calcium niobium oxide (Ca2NbO4) (I4/mmm, No. 139) by DFT-r2SCAN => lowest optical phonon at the zone centre (negative if imaginary) -53.66 cm⁻¹
intermetallic Mg2ScAg3 (P4/mmm, No. 123) by PET-OMAD-S (machine-learned potential) => volume 18.3 Å³ per atom
tantalum niobium titanium nitride (TaNbTiN3) (Amm2, No. 38) by DFT-r2SCAN => density of states within about 0.2 eV of the Fermi level 0.480 states/eV per atom, Drude plasma energy (mean over directions) 3.156 eV, resistivity times mean free path, ρλ (mean over directions) 15.30 10⁻¹⁶ Ω m²
intermetallic PtCuAl2 (Fm-3m, No. 225) by EAM (force field) => lowest optical phonon at the zone centre (negative if imaginary) 119.0 cm⁻¹
MgCuPd2 (P4/mmm) by rVV10 => formation energy -0.48 eV per atom
CaB2SiS6 (P1) by DFT-PBEsol => static dielectric constant 13.4
yttrium hafnium zirconium phosphide (Y3Hf2ZrP6) (C2/m, No. 12) by DFT-r2SCAN => volume 20.2 Å³ per atom
intermetallic Ca3Zn2Ga (P4/mmm, No. 123), ε_biax = -1% in the (100) plane by HISS => volume 25.1 Å³ per atom
intermetallic Cu2PtIn (I4/mmm, No. 139), constrained to the Rh2PtIn lattice by DFT-PBEsol (remark: doubtful) => Drude plasma energy (along c) 7.699 eV
ordered InSnI0.5Br2.5 (Cm, No. 8) by PET-MAD-S 1.6 (machine-learned potential) => transverse speed of sound in a polycrystal 0.858 km/s, elastic Debye temperature 85.91 K
Pb4Si3C (P3m1, No. 156) by DFT-PBEsol => lowest optical phonon at the zone centre (negative if imaginary) 25.42 cm⁻¹
L12 TaRh3 (Pm-3m, No. 221), uniaxial [001] strain of +1.2% by DFT-r2SCAN => density of states within about 0.2 eV of the Fermi level 0.492 states/eV per atom, mean Fermi velocity 5.553 10⁵ m/s, energy relative to the unstrained cell 2.122 meV/atom, uniaxial stress, positive in tension 3.936 GPa
V2CAl (R-3m, No. 166) by optB86b-vdW => density of states within about 0.2 eV of the Fermi level 0.849 states/eV per atom, mean Fermi velocity 2.425 10⁵ m/s
ZrTaZn4 (F-43m) by MACE-MPA-0 (machine-learned potential) => lowest optical phonon at the zone centre (negative if imaginary) 88.50 cm⁻¹
sodium aluminum zirconium oxide (NaAlZrO4) (I-4, No. 82) by DFT (LDA) => volume 15.7 Å³ per atom
Lu6SeS12 (R-3, No. 148) by DFT-HSE06 => computed band gap 0.00 eV
CuSiSO2 (Pmc2_1, No. 26) by rVV10 => volume 14.8 Å³ per atom
sulfuric acid (C2/c, No. 15), 3 GPa by r²SCAN+D3(BJ) => lattice constant b 4.311 Å, density 2.495 g/cm³, mean distance to the nearest neighbour 1.184 Å, shortest distance from O to its first shell of neighbours 1.001 Å, longest distance from O to its first shell of neighbours 1.428 Å; vs lab value: H2SO4 (C2/c): a = 8.181, b = 4.696, c = 8.563 Å (113 K, diffraction, on the paper's own axes)
BaScSe2F (P4/mmm, No. 123) by DFT-PBEsol => bulk modulus 67 GPa
zirconium zinc nitride (Zr2ZnN) (R-3m, No. 166) by DFT (LDA) => density of states within about 0.2 eV of the Fermi level 0.597 states/eV per atom, mean Fermi velocity 3.296 10⁵ m/s
intermetallic Ti2Co2Cu (Immm, No. 71), constrained to the Ti2Co2Al lattice by EAM (force field) (remark: doubtful: it relaxed to a cell whose proportions differ from the given one's by over 8%; without LO-TO splitting) => highest zone-center phonon 310 cm⁻¹
ordered ZnSe0.25S0.5Te0.25 (I-4, No. 82), ε_biax = -1% in the (100) plane by PET-MAD-S 1.6 (machine-learned potential) => volume 22.2 Å³ per atom
intermetallic Y2PtAg (Amm2, No. 38) by DFT-HSE06 => density of states within about 0.2 eV of the Fermi level 0.517 states/eV per atom, mean Fermi velocity 5.317 10⁵ m/s
calcium palladium hydride (Ca2PdH4) (I4/mmm, No. 139) by DFT-PBEsol => elastic constant C13 28.68 GPa, elastic constant C33 102.1 GPa, elastic constant C44 26.03 GPa, Poisson's ratio (Hill average) 0.245, longitudinal speed of sound in a polycrystal 5.002 km/s, transverse speed of sound in a polycrystal 2.908 km/s
Sn4PbGeSi2 (Cm, No. 8), ε_biax = +3% in the (001) plane by DFT (LDA) => density of states within about 0.2 eV of the Fermi level 0.105 states/eV per atom, energy relative to the unstrained cell 14.65 meV/atom, mean in-plane stress, positive in tension 2.658 GPa
germanium dioxide (Ibam, No. 72) by DFT-PBEsol => lowest optical phonon at the zone centre (negative if imaginary) -89.86 cm⁻¹, mean electronic relative permittivity 2.993, long-wavelength refractive index (mean over directions) 1.730; vs lab value: GeO2 (P42/mnm): electronic permittivity 4.4 (along c); GeO2 (phase not stated): refractive index 1.708 (at 589 nm, cation coordination 4, mean if anisotropic)
intermetallic BaPtInSn2 (Imm2, No. 44), ε_biax = -1.6% in the (001) plane by DFT-HSE06 => volume 26.5 Å³ per atom
vanadium tin selenide (VSn3Se8) (P2/m, No. 10) by rVV10 => bulk modulus 38 GPa
BaSr2CaS4 (Cmmm) by PET-OMAD-S+D3(BJ) (machine-learned potential) => formation energy -2.33 eV per atom
BaMgS2O8 (R-3, No. 148), ε_biax = +1.2% in the (10-10) plane by HSE12 => computed smallest direct gap 8.668 eV
ordered Cs0.75Rb0.25MgBi (I4mm, No. 107) by DFT-r2SCAN => formation energy -0.63 eV per atom
Sn5SiP6 (Cm, No. 8) by rVV10 (remark: doubtful: it relaxed to a cell whose proportions differ from the given one's by over 8%) => formation energy 0.03 eV per atom